Simulation summary

According to DFT-PBEsol, PtNiGe (Pmn2₁) has a V/N of 14 Å3/atom.
At the DFT-PBEsol level, LaAl2 (P6/mmm) (remark: without LO-TO splitting) shows an ω_max(Γ) of 334 cm^-1.
At the rSCAN level, Cd₂MnZnTe₄ (Cm) shows a magnetization M of 0.6 μB per atom.
According to DFT-r2SCAN, InGaScSb₃ (I4mm) (remark: doubtful: it includes the strain energy of another functional's geometry) has a formation energy from the elements of -0.3 eV per atom.
As measured, unstrained WC (P-6m2) has a band gap of 0 eV (a metal, no gap). At the DFT-r2SCAN level, WC (P6₃mc) (-1% isotropic strain within the (0001) plane) shows a calculated energy gap of 0.0 eV.
According to DFT-PBEsol, InAl₂Bi₃ (I4̄m2) has a minimum optical phonon frequency ω_min at the Γ point (imaginary modes negative) of 27.86 cm^-1.
At the DFT-PBEsol level, InCu₇O₄ (C2/m) (+2.25% biaxial (001) strain at constant perpendicular cell length) shows an average in-plane stress (tensile positive) of 3.779 GPa.
According to HSEsol, In₂Ga₂AlP₅ (R3m) has a calculated Eg^dir of 1.568 eV.
At the PBE+D3(BJ) level, GaAlB₂N₄ (P3m1) shows a V/N of 10 Å3/atom.
According to DFT-PBEsol, KCaHfNbO6 (F-43m) has a formation energy from the elements of -3.0 eV per atom.
As measured, CdTe (F-43m) has a highest zone-centre phonon of 141 cm⁻¹ (Raman scattering). According to DFT (LDA), wurtzite CdTe (P6₃mc) (remark: without LO-TO splitting) has an ω_max(Γ) of 151 cm^-1.
At the DFT-PBE level, B2 SiRu (remark: doubtful) shows an electronic density of states near the Fermi level (within about 0.2 eV) of 0.116 states/eV per atom.
According to DFT-PBEsol, Zn₆SeTe₅ (Cm) has a polycrystalline transverse sound velocity of 2.083 km s⁻¹ and a Debye temperature (elastic) of 231.0 K.
According to PET-OMat-S (machine-learned potential), CdCoS₂ (R3m) has a GH of 19.80 GPa, a polycrystalline Young's modulus (Hill) of 54.10 GPa, a second-order elastic constant C11 of 96.70 GPa, a second-order elastic constant C12 of 53.48 GPa, a second-order elastic constant C13 of 48.69 GPa and a second-order elastic constant C33 of 112.7 GPa.
According to DFT-PBEsol, Y2TaNbO8 (C2) (-2% biaxial strain in the (001) plane) has a V/N of 12 Å3/atom.
According to DFT-PBE, a free-standing 2D crystal of TaMoSe₃S has a calculated energy gap of 0.0 eV.